In24CrSi11S36 (P1)
functional: HSE06 hybrid DFT
theoretical least direct gap: 1.30 eV

TlIn2GaSe4 (I222)
functional: HSE06 hybrid DFT
theoretical least direct gap: 0.70 eV
theoretical band gap with spin-orbit coupling: 0.59 eV

CuAlGeTe4 (I-4)
functional: HSE06 hybrid DFT
theoretical least direct gap: 1.32 eV
theoretical band gap with spin-orbit coupling: 0.52 eV

SrSc4Si5O17 (P21/m)
functional: HSE06 hybrid DFT
theoretical least direct gap: 6.64 eV

RbNiAsO4 (R-3)
functional: HSE06 hybrid DFT
theoretical least direct gap: 4.77 eV
density: 4.32 g/cm³
energy above competing phases: -45 meV/atom

LiInSiSe4 (I-4)
functional: HSE06 hybrid DFT
theoretical least direct gap: 2.89 eV
theoretical band gap with spin-orbit coupling: 2.78 eV

Zn2GeSiP4 (I-4)
functional: HSE06 hybrid DFT
theoretical least direct gap: 2.07 eV

Na4HgSe3 (Cc)
functional: r²SCAN+rVV10
theoretical least direct gap: 1.64 eV

Na2Ca2(CO3)3 (Amm2)
functional: HSE06 hybrid DFT
theoretical least direct gap: 6.72 eV
experiment: optical gap = 6.05 eV (powder, UV cutoff edge in diffuse reflectance)

CdInAsS (R3m)
functional: HSE06 hybrid DFT
theoretical least direct gap: 0.92 eV

zinc tungstate (P2/c)
functional: HSE06 hybrid DFT
theoretical least direct gap: 4.43 eV

rubidium lead iodide (Pnma)
functional: HSE06 hybrid DFT
theoretical least direct gap: 3.20 eV

ZnBeSi2N4 (Pc)
functional: HSE06 hybrid DFT
theoretical least direct gap: 6.16 eV

calcium zinc oxysulfide (P63mc)
functional: HSE06 hybrid DFT
theoretical least direct gap: 3.96 eV
density: 3.65 g/cm³
energy above competing phases: 3 meV/atom
experiment: band gap = 4.27 eV (powder, diffuse reflectance), density = 3.66 g/cm³ (hexagonal, calculated from lattice parameters)

Y7Cu3Te12 (P1)
functional: HSE06 hybrid DFT
theoretical least direct gap: 1.83 eV
theoretical band gap with spin-orbit coupling: 0.81 eV

K3TaS4 (Pnma)
functional: HSE06 hybrid DFT
theoretical least direct gap: 3.73 eV

gold(III) phosphate (C2/c)
functional: HSE06 hybrid DFT
theoretical least direct gap: 3.56 eV
theoretical band gap with spin-orbit coupling: 3.64 eV

AcGaO3 (Pm-3m)
functional: HSE06 hybrid DFT
theoretical least direct gap: 5.13 eV
theoretical band gap with spin-orbit coupling: 4.97 eV
density: 9.40 g/cm³
energy above competing phases: -5 meV/atom

8-MnP4 (C2/c)
functional: HSE06 hybrid DFT
theoretical least direct gap: 1.65 eV
experiment: band gap = 0.28 eV (monoclinic 8-layer (8L), single crystal, thermal gap, twice the resistivity activation energy, resistivity vs temperature)

BiTeO4 (Cc)
functional: HSE06 hybrid DFT
theoretical least direct gap: 3.97 eV
theoretical band gap with spin-orbit coupling: 3.67 eV

MgAs2 (I4122)
functional: HSE06 hybrid DFT
theoretical least direct gap: 1.50 eV
theoretical band gap with spin-orbit coupling: 1.47 eV

Na2BaTa2O7 (I4/mmm)
functional: HSE06 hybrid DFT
theoretical least direct gap: 3.92 eV
theoretical band gap with spin-orbit coupling: 3.55 eV

FeIn24Si11S36 (P1)
functional: HSE06 hybrid DFT
theoretical least direct gap: 1.42 eV

α-cristobalite germanium dioxide (P41212)
functional: HSE06 hybrid DFT
theoretical least direct gap: 5.45 eV
theoretical band gap with spin-orbit coupling: 5.45 eV
experiment: GeO2 (rutile, P42/mnm): band gap = 4.68 eV, band gap = 4.6 eV (single crystal, spectroscopic ellipsometry)

RbCd(NO2)3 (R3)
functional: HSE06 hybrid DFT
theoretical least direct gap: 4.13 eV

Cd3ZnS4 (P-43m)
functional: HSE06 hybrid DFT
theoretical least direct gap: 2.38 eV
theoretical band gap with spin-orbit coupling: 2.35 eV

RaIn2P2 (P63/mmc)
functional: HSE06 hybrid DFT
theoretical least direct gap: 0.46 eV
density: 5.95 g/cm³
energy above competing phases: 24 meV/atom

α-La2W2O9
functional: HSE06 hybrid DFT
theoretical least direct gap: 4.48 eV

CdZr(AsO4)2 (C2/m)
functional: HSE06 hybrid DFT
theoretical least direct gap: 4.86 eV

Cu2ZnSnS4 (Pc)
functional: HSE06 hybrid DFT
theoretical least direct gap: 1.37 eV
theoretical band gap with spin-orbit coupling: 1.36 eV

Zn2InSbO6 (R3)
functional: HSE06 hybrid DFT
theoretical least direct gap: 3.09 eV
theoretical band gap with spin-orbit coupling: 3.08 eV

Ca5In2Sb6 (Pbam)
functional: HSE06+D3
theoretical least direct gap: 0.58 eV
theoretical band gap with spin-orbit coupling: 0.47 eV
density: 5.18 g/cm³
energy above competing phases: -17 meV/atom
experiment: band gap = 0.64 eV (orthorhombic), density = 4.87 g/cm³ (orthorhombic, X-ray density)